Simulation summary

formula  symmetry  theory  mean plasma frequency [eV]  expt.
hexagonal Y$_{5}$Pt$_{3}$  P6$_{3}$/mcm, No. 193  r²SCAN, from the Fermi surface  2.47  -
orthorhombic CaIrB$_{2}$  Pnma, No. 62  PBEsol, from the Fermi surface  2.78  -
tetragonal SrAg$_{2}$Sb$_{2}$  I4/mmm, No. 139  r²SCAN, from the Fermi surface  3.68  -
rhombohedral Ru$_{3}$RhGe$_{4}$  R3, No. 146  r²SCAN, from the Fermi surface  1.77  -
cubic LiLu$_{3}$O$_{4}$  Pm$\bar{3}$m, No. 221  r²SCAN, from the Fermi surface  6.07  -
orthorhombic TaNiTe$_{5}$  Cmcm, No. 63  r²SCAN+rVV10, from the Fermi surface  2.98  plasma energy = 3.97 eV (single crystal, along a, Drude-Lorentz fit to polarized infrared reflectance)
rhombohedral NiPtTe$_{2}$  R3m, No. 160  r²SCAN+rVV10, from the Fermi surface  5.66  -
hexagonal ScRuP  P$\bar{6}$2m, No. 189  r²SCAN+rVV10, from the Fermi surface  4.15  -
cubic Fe$_{2}$RhGe  F$\bar{4}$3m, No. 216  PBE, from the Fermi surface  4.36  -
PaRhGa2  Cmcm  r²SCAN, from the Fermi surface  1.78  -
tetragonal Y$_{3}$MgRu$_{2}$  P4/mmm, No. 123  r²SCAN+rVV10, from the Fermi surface  4.41  -
hexagonal Sc$_{6}$CoTe$_{2}$  P$\bar{6}$2m, No. 189  r²SCAN+rVV10, from the Fermi surface  2.18  -
orthorhombic KSrNi$_{4}$As$_{4}$  Cmmm, No. 65  r²SCAN+rVV10, from the Fermi surface  4.11  -
Sc2W2AlC2N  P63/mmc  r²SCAN, from the Fermi surface  1.70  -
monoclinic Lu$_{3}$Ni$_{2}$Ir$_{4}$B$_{3}$  C2, No. 5  r²SCAN, from the Fermi surface  2.17  -
HfCoSn  P-62m  r²SCAN, from the Fermi surface  2.09  -
Cs2AuCl4  P-1  r²SCAN, from the Fermi surface  2.39  -
tetragonal BaMgGa  P4/nmm, No. 129  PBEsol, from the Fermi surface  3.03  -
tetragonal Hf$_{2}$Ta$_{3}$Se$_{2}$  I4/mmm, No. 139  r²SCAN, from the Fermi surface  3.86  -
monoclinic Ba$_{3}$Ge$_{3}$I$_{2}$  C2/m, No. 12  r²SCAN+rVV10, from the Fermi surface  1.83  -
NdRh3B2  P6/mmm  r²SCAN+rVV10, from the Fermi surface  4.92  -
orthorhombic Ti$_{3}$B$_{4}$  Immm, No. 71  r²SCAN, from the Fermi surface  4.04  -
orthorhombic TiAsTe  Immm, No. 71  r²SCAN, from the Fermi surface  1.61  -
hexagonal YRh$_{3}$B$_{2}$  P6/mmm, No. 191  r²SCAN+rVV10, from the Fermi surface  4.96  -